Calculated properties

Q: What does r2SCAN+rVV10 give for Rb$_2$Sc$_2$PaSe$_6$ (C2/m)?
A: The volume is 30.7 Å³ per atom.

Task: estimate the DFT-r2SCAN result for V15WFe4 (P4/mmm).
Answer: volume 12.9 Å³ per atom

Task: estimate the DFT-r2SCAN result for Rh$_4$Zn$_3$Si (I4/mmm).
Answer: volume 13.0 Å³ per atom

Task: estimate the DFT-r2SCAN result for Cu$_2$InVSe$_4$ (Ama2).
Answer: volume 24.8 Å³ per atom

Q: What does DFT-r2SCAN give for Ni3Cu4 (I4/mmm)?
A: The volume is 11.0 Å³ per atom.

Task: estimate the r2SCAN+rVV10 result for Ca$_4$As$_2$Se (Fd-3m).
Answer: volume 32.4 Å³ per atom

Q: What does DFT-r2SCAN give for Zr$_2$Ti (Cmcm)?
A: The volume is 21.4 Å³ per atom.

Q: What does DFT-r2SCAN give for Ba$_2$Zn(BO$_3$)$_2$ (R-3m)?
A: The volume is 12.5 Å³ per atom.
Measurements on Ba2Zn(BO3)2 (Pca21) find a volume of 15.12 Å³/atom (diffraction).

Q: What does DFT-r2SCAN give for cubic Laves phase PuPt$_2$?
A: The volume is 19.1 Å³ per atom.
In experiments on PuPt2 (Fd-3m), the volume is 18.53 Å³/atom (diffraction).

Q: What does DFT-r2SCAN give for Ba$_3$Au$_3$Zn$_8$ (Immm)?
A: The volume is 23.5 Å³ per atom.

Q: What does r2SCAN+rVV10 give for Tl$_4$SeS (C2/m)?
A: The volume is 30.8 Å³ per atom.

Q: What does r2SCAN+rVV10 give for K$_4$P$_{21}$I (Cmcm)?
A: The volume is 26.1 Å³ per atom.
Experiment gives it a volume of 26.26 Å³/atom (diffraction).

Q: What does DFT-r2SCAN give for NbW$_5$Mo$_4$ (P4/mmm)?
A: The volume is 16.0 Å³ per atom.

Task: estimate the DFT-r2SCAN result for CaIn$_2$N$_2$ (R-3m).
Answer: volume 15.8 Å³ per atom

Q: What does DFT-r2SCAN give for Ra2LuTaO6 (Fm-3m)?
A: The volume is 15.2 Å³ per atom.

Task: estimate the DFT-r2SCAN result for DyFeSi (P4/nmm).
Answer: volume 18.0 Å³ per atom